Simulation summary

[HSE06] Ba₂O₆TiZr [P4/mmm]: calculated bandgap = 3.72 eV [measured: Ba2O6TiZr (alloy, Pm-3m): band gap = 3.3 eV (diffuse reflectance)]
[SevenNet-0 (machine-learned potential)] BiI₆Li₂Rb [Fm3̄m]: lowest optical phonon frequency at Γ (imaginary shown as negative) = 13.81 cm-1
[PBE] HO₂Y [Pnma]: D_calc = 4.135 g/cm3, ⟨dNN⟩ = 1.500 Å, a-axis lattice constant = 10.95 Å, cell parameter along the b axis = 3.535 Å, unit-cell edge length c = 5.058 Å, average of the 6 shortest interatomic distances from the Y site = 2.304 Å
[PBE] Ge₂W [I4/mmm]: density of states within about 0.2 eV of the Fermi energy = 0.278 states/eV per atom, avg. Fermi velocity vF = 4.625 10⁵ m/s
[PBEsol] Ge₃Ni₂ [P3̄m1]: heat of formation = -0.13 eV per atom
[PBE] Hg₃STe₂ [I4̄m2]: lowest optical phonon frequency at Γ (imaginary shown as negative) = 13.41 cm-1
[revPBE] Zn6S5Te [P3m1] (remark: doubtful: the gap is so narrow that the bands may be inverted): electron effective mass m* = 0.15 m_e
[PBE+D3(BJ)] HLi₄N [I4₁/a]: heat of formation = -0.48 eV per atom
[PBE0] NiCrO4 [Cmcm]: total magnetic moment per atom = 0.33 Bohr magnetons per atom
[PBE] HfNi₂Sb [P6₃/mmc], under biaxial strain of +3% in the (112̄0) plane: density of states within about 0.2 eV of the Fermi energy = 0.678 states/eV per atom, E_strain = 15.45 meV/atom, mean biaxial stress (tension positive) = 4.790 GPa
[SevenNet-l3i5 (machine-learned potential)] Ba2ZrRuO6 [Fm-3m]: longitudinal wave velocity of the polycrystalline aggregate = 6.305 km/s, polycrystalline transverse sound velocity = 3.451 km/s, elastic-constant Debye temperature TD = 471.8 K
[PBEsol] Ca3BN2Br3 [R32], +3% biaxial strain in the (0001) plane, other dimensions held (remark: doubtful): orientationally averaged effective hole mass (harmonic average) = 3.559 m_e
[PBE] CoFe₂Pd [P6̄m2]: calculated bandgap = 0.00 eV
[PBEsol] InSe [Pnnm], initial structure: P21/c: calculated direct gap Eg,dir = 0.984 eV [measured: InSe (layered): smallest direct gap = 1.42 eV (optical)]
[HSE06] α-BeCl₂, under biaxial strain of +2% in the (100) plane: calculated direct gap Eg,dir = 8.124 eV
[PBEsol] Ta2IrCo5 [Amm2], -3.6% biaxial strain in the (010) plane: d_max from Ta to its first coordination shell = 2.710 Å, relative change in the (010) interplanar spacing = 3.803 %
[GW (G0W0@PBE)] Pb2SnTiO6 [Fm-3m]: calculated direct gap Eg,dir = 3.906 eV
[r2SCANh] GeHfO₇Y₂ [Cm], under 2.5 GPa pressure: calculated bandgap = 3.74 eV
[PBEsol] HfO₆RuSr₂ [P4/mcc]: density of states within about 0.4 eV of the Fermi energy = 0.288 states/eV per atom, spin polarisation in the vicinity of the Fermi level = -44.53 %, largest on-site spin moment = 1.078 Bohr magnetons
[PBEsol] rock-salt CTa, +1.5% axial strain along [111] at fixed cross-section: DOS(EF) = 0.325 states/eV per atom, avg. Fermi velocity vF = 9.461 10⁵ m/s, E_strain = 4.187 meV/atom, stress along the uniaxial loading direction (positive for tension) = 8.243 GPa
[PBE] CRe₂V₃ [P4₁32]: largest on-site spin moment = 0.000 Bohr magnetons
[PBE] MgZnO2 [P3m1]: D_calc = 4.119 g/cm3, ⟨dNN⟩ = 1.995 Å, a-axis lattice constant = 3.295 Å, unit-cell edge length c = 15.65 Å, average of the 4 shortest interatomic distances from the Mg site = 1.992 Å
[GLLB-SC] Al₃BN₆Sc₂ [P3m1]: calculated bandgap = 4.33 eV
[r2SCAN+D3(BJ)] 1T-TiSe2 [P-3m1], at 3 GPa: density of states within about 0.2 eV of the Fermi energy = 0.248 states/eV per atom, avg. Fermi velocity vF = 3.711 10⁵ m/s